Computed values

magnesium molybdenum nitride (MgMoN2) (#186) / PET-OMat-S (machine-learned potential) / V/N: 11.0 Å³ per atom; vs experiment: MgMoN2 (P63/mmc): volume = 9.68 Å³/atom (298 K, diffraction)
MgLaPt2Zn2 intermetallic (#164) / DFT (r2SCAN) / V/N: 19.2 Å³ per atom
K2NaZnF6 (Fm-3m) / DFT (r2SCAN) / V/N: 14.1 Å³ per atom
scandium indium nitride (ScInN2) (#166), at 5 GPa / PET-OMAD-S (machine-learned potential) / V/N: 11.5 Å³ per atom
K3F2Cl (#164) / MS1 / V/N: 23.3 Å³ per atom
Si (#12), +1.5% biaxial strain in the (001) plane / SCC-DFTB (tight binding) / V/N: 21.6 Å³ per atom; vs experiment: unstrained Si (Fd-3m): volume = 20.02 Å³/atom (300 K, diffraction)
La6Sb2Se3S (#5) / PET-OMat-S (machine-learned potential) / V/N: 30.2 Å³ per atom
Hf2Zr3Zn intermetallic (#123) / rVV10 / V/N: 21.9 Å³ per atom
Hf2InC MAX phase (#194) / r²SCAN+SOC / V/N: 17.5 Å³ per atom
AlGa3GeSb2Te (#8) / DFT (PBEsol) / V/N: 27.6 Å³ per atom
La2Ni3Ge (P-6m2), -1% biaxial strain in the (0001) plane / MS0 / V/N: 19.4 Å³ per atom
ZrFe3Co2 intermetallic (#44) / MS1 / V/N: 13.0 Å³ per atom
ZnSiN2 (R3m), at 20 GPa / SevenNet-l3i5+D3(BJ) (machine-learned potential) / V/N: 9.6 Å³ per atom
SrGa3Al (I4mm) / OFR2 / V/N: 20.8 Å³ per atom
Ba3Mg2Zn intermetallic (#123) / r²SCAN+D4 / V/N: 38.7 Å³ per atom
Ta4GeSi (#97) / DFT (r2SCAN) / V/N: 16.4 Å³ per atom
calcium magnesium germanide (CaMg3Ge8) (#166) / DFT (PBEsol) / V/N: 21.4 Å³ per atom
Y4AgAl3 intermetallic (#47) / rev-vdW-DF2 / V/N: 23.3 Å³ per atom
Cd3ZnS4 (Pmm2) / hybrid DFT (HSE06) / V/N: 24.0 Å³ per atom
titanium tungsten niobium carbide (TiW2NbC4) (#25) / r²SCAN+SOC / V/N: 10.5 Å³ per atom
SnGe2Si2 (#8) / DFT (r2SCAN) / V/N: 23.8 Å³ per atom
P2Se (P21/m) / r²SCAN+D3(BJ) / V/N: 21.0 Å³ per atom
ZnCd2S2Se (#44) / vdW-DF2 / V/N: 27.1 Å³ per atom
thallium indium selenide (TlInSe2) (#160) / DFT (PBEsol) / V/N: 26.2 Å³ per atom; vs experiment: TlInSe2 (I4/mcm): volume = 27.90 Å³/atom (diffraction)